Calculated properties

PET-OMAD-S (machine-learned potential) run on Al3Ag in P4/mmm, -2% biaxial strain in the (001) plane finished: V/N = 16 Å3/atom
PBE+SOC run on WC-type niobium nitride, +3% uniaxial strain along [1-100], other dimensions held finished: density of electronic states g(E) within roughly 0.2 eV on either side of the Fermi level = 0.117 states/eV per atom
DFT-PBEsol run on In5As2Sb3 in R3m finished: calculated density = 5.660 g/cm^3, average nearest-neighbor distance ⟨dNN⟩ = 2.718 angstrom, unit-cell edge length a = 4.489 angstrom, unit cell dimension c = 54.93 angstrom, mean bond length between the As site and its 4 nearest neighbours = 2.688 angstrom
PET-MAD-S 1.6+D3(BJ) (machine-learned potential) run on La4HfTi3O14 in R-3m, -2.4% biaxial strain in the (0001) plane finished: ΔE vs. the undeformed cell = 16.30 meV per atom, avg. in-plane stress (+ = tension) = -8.716 GPa
DFT-PBEsol run on InScAl2N4 in Pm finished: electron effective mass = 0.25 m_e
PBE+D3(BJ) run on W4Se7Te in Pm, +1.6% biaxial strain in the (001) plane, other dimensions held finished: ΔE vs. the undeformed cell = 6.959 meV per atom, avg. in-plane stress (+ = tension) = 3.377 GPa
DFT-r2SCAN run on Al5Ta3 in Pmmm finished: unit-cell edge length a = 3.856 angstrom, b-axis length = 4.050 angstrom, unit cell dimension c = 8.247 angstrom, calculated density = 8.738 g/cm^3, average nearest-neighbor distance ⟨dNN⟩ = 2.758 angstrom
PBE+SOC run on SnSrK2Cl6 in P4/mmm (remark: doubtful: it includes the strain energy of another functional's geometry) finished: heat of formation = -1.9 eV/atom
PET-OMat-S (machine-learned potential) run on Mn2CdGeO6 in P-3m1 (remark: doubtful: it relaxed to a cell whose proportions differ from the given one's by over 8%) finished: V/N = 12 Å3/atom
DFT (LDA) run on InScN2 in R-3m finished: direction-averaged hole mass mh (harmonic mean) = 0.406 m_e
PET-OMAD-S (machine-learned potential) run on AlTa in P4/mmm finished: energy relative to the C2/m phase = -89.17 meV per atom
SevenNet-l3i5 (machine-learned potential) run on SnF2 in P42/mnm finished: V/N = 20 Å3/atom [experiment: SnF2 (P212121): volume 18.11 Å³/atom (diffraction)]
DFT-PBEsol run on rutile-type silica (remark: doubtful: it includes the strain energy of another functional's geometry) finished: energy relative to the C2 phase = 12.25 meV per atom
DFT-PBE run on Rh5FeTi2B2 in P4/mbm finished: largest local spin magnetic moment μ_spin = 3.100 Bohr magnetons
PBEsol+U run on perovskite potassium nickel trifluoride, +3% biaxial strain in the (001) plane finished: largest local spin magnetic moment μ_spin = 1.742 Bohr magnetons [experiment: unstrained KNiF3 (perovskite, Pm-3m): ordered moment 1.9 μB (for Ni, neutron diffraction)]
DFT-PBEsol run on ZrTa2 in I4/mmm, -1.5% uniaxial strain along [001] finished: V/N = 19 Å3/atom
DFT-PBEsol run on TaVO5 in Pm finished: smallest first-neighbour distance of oxygen = 1.670 angstrom, longest O–X distance (X = first-shell neighbor) = 2.151 angstrom
PBE0 run on neodymium oxybromide in Cmme, +1.5% uniaxial strain along [100], other dimensions held finished: largest local spin magnetic moment μ_spin = 2.837 Bohr magnetons
DFT-PBE run on PdAuTa6 in Pm-3 finished: theoretical electronic band gap = 0.0 eV
DFT-PBEsol run on IrPtGeSi in Pmn2_1, +2% uniaxial strain along [010], other dimensions held finished: density of electronic states g(E) within roughly 0.2 eV on either side of the Fermi level = 0.171 states/eV per atom, ΔE vs. the undeformed cell = 6.601 meV per atom, σ (uniaxial, tension positive) = 6.949 GPa
DFT-r2SCAN run on YSc2Al2N5 in R3m finished: direction-averaged hole mass mh (harmonic mean) = 0.426 m_e
DFT-PBE run on In2GaNAs2 in Imm2, +0.8% biaxial strain in the (010) plane finished: V/N = 23 Å3/atom
MACE-MPA-0 (machine-learned potential) run on MgCs4As2Cl12 in R-3m, +0.5% biaxial strain in the (10-10) plane finished: V/N = 32 Å3/atom
DFT-PBE run on MoTi4C5 in R-3m, +1% uniaxial strain along [0001] finished: average Poisson strain = -0.220 %
PW91 run on TiPbCl3I3, 2D sheet, -0.8% biaxial strain in its plane (remark: doubtful) finished: conduction band minimum below the vacuum level = 4.8 eV
revTPSS run on NiAs-type CrTe in P63/mmc (remark: not the ground state) finished: magnetic moment = 0.0 Bohr magnetons per atom [experiment: saturation moment per atom 1.23 μB (NiAs type)]
DFT-r2SCAN run on Bi2S3, sheet, +1% biaxial strain in its plane finished: direction-averaged hole mass mh (harmonic mean) = 1.046 m_e, ΔE vs. the undeformed cell = 1.627 meV per atom, average in-plane stress σ2D (+ tensile, − compressive) = 0.965 N/m
DFT-PBEsol run on Ga3P2Sb in I-4m2, on the lattice of Ga3As2Sb finished: Hill-averaged shear modulus GH = 38.68 GPa, E_Hill = 90.86 GPa, C11 = 103.2 GPa, C12 = 9.98 GPa, C13 = 27.00 GPa, C33 = 84.63 GPa
PBE+U run on Mn2Pb3O7 in I4/mmm finished: magnetic moment = 0.5 Bohr magnetons per atom
MACE-MPA-0 (machine-learned potential) run on NiCuAl in P3m1 finished: V/N = 12 Å3/atom
revPBE run on Tl6SiGeF14 in Cmmm finished: electron effective mass = 0.49 m_e
AM05 run on AlLa5O9 in P3m1 finished: electron effective mass = 0.91 m_e